rocksalt tin(II) selenide (Fm3̄m) by rev-vdW-DF2 → volume per atom 27 Å^3/atom; vs experiment: volume 27.27 Å³/atom (diffraction)
hexagonal WAu₅ (P6̄2m), (0001) biaxial strain, ε = +1.2% by DFT (PBEsol) → theoretical band gap Eg 0.0 eV
cubic BaSrLiRuO₆ (F4̄3m) by OFR2 → DOS near EF (about ±0.2 eV) 0.554 states/eV per atom
tetragonal Ca₄SbS₂Cl (I4/mmm), in the Ca₄AsS₂Cl lattice by hybrid DFT (HSE06) → theoretical band gap Eg 1.8 eV
rhombohedral Hf₇Co₆ (R3̄m) by GAM → volume per atom 16 Å^3/atom
orthorhombic Cu₂PbSnSeTe₃ (Ama2), in the Cu₂CdSnSeTe₃ lattice by hybrid DFT (HSE06) → theoretical band gap Eg 1.1 eV
tetragonal Sc₃Rh₂Pt (P4/mmm), (001) biaxial strain, ε = -2% by LDA (VWN) (remark: doubtful: the k-mesh, or the interpolation on it, may be too coarse) → DOS near EF (about ±0.2 eV) 0.424 states/eV per atom
tetragonal SrPtCuGa₂ (P4/nmm) by DFT (r2SCAN) → theoretical band gap Eg 0.0 eV
tetragonal Co₇Ir (P4/mmm) by PET-OMat-S (machine-learned potential) → formation enthalpy 0.1 eV atom⁻¹
tetragonal Hf₅RhRu₄ (P4/mmm), (001) biaxial strain, ε = +2% by PET-OMat-S (machine-learned potential) → E(ε) − E(0) 15.52 meV per atom, average in-plane stress (tensile positive) 7.168 GPa
hexagonal scandium monoantimonide (P6₃/mmc) by PET-OMat-S (machine-learned potential) → volume per atom 26 Å^3/atom; vs experiment: ScSb (Fm-3m): volume 25.14 Å³/atom (diffraction)
tetragonal ordered Ba₂.₅Sr₀.₅LaZn₄ (I4/mmm) by WC (remark: doubtful: it includes the strain energy of another functional's geometry) → formation enthalpy -0.1 eV atom⁻¹